Crystal; Symmetry; System; Method; Remark; net magnetization [μB/atom]; measured
Co1 Pt1; P4/nmm, tetragonal; -; r2SCAN; -; 1.13; Co1 Pt1 (P4/mmm): saturation moment per atom 1.2 μB (magnetization)
Cu1 Mn1 Zn6; P4/mmm, tetragonal; -; TASK; -; 0.47; -
Au2 Ni1 O2 Se2 Sr2; I4/mmm, tetragonal; -; AM05; -; 0.04; -
Mn1 Ni1; R-3m, rhombohedral; -; SCAN+rVV10; -; 1.98; -
Ni5 V1; P4/mmm, tetragonal; -; TM; -; 0.41; -
In1 N1 Ti1 Y2; P4/mmm, tetragonal; -; TM; -; 0.27; -
Mn1 O3 Si1; Pmma, orthorhombic; lattice fixed to that of CuSiO3; TASK; -; 1.00; -
Gd1 Ni1 O3; R-3c, rhombohedral; -; r2SCAN; -; 1.60; Gd1 Ni1 O3 (Pnma): saturation moment per atom 1.5 μB (powder, in a saturating field, 2 K, magnetization to 14 T)
Co5 V1; Cmmm, orthorhombic; -; r²SCAN+rVV10; doubtful; 1.07; -
CoPt2Ni; P2/m; +2.4% biaxial strain in the (001) plane; HSE06; -; 0.88; -
Al1 Mo2 Ni1; Cmmm, orthorhombic; -; HSE06; -; 0.17; -
AuO2F6; P-1; at 4 GPa; SCAN+rVV10; -; 0.11; -
TiAg; Pmma; +1.2% biaxial strain in the (010) plane; PBEsol; -; 0.08; -
SrMoF6; P312; +0.8% biaxial strain in the (11-20) plane; BLYP; -; 0.25; -
Cu1 Ir1 Ni1; P3m1, trigonal; -; MVS; -; 0.48; -
Mn1 Nb2 O6; C2/m, monoclinic; -; AM05+U; -; 0.56; -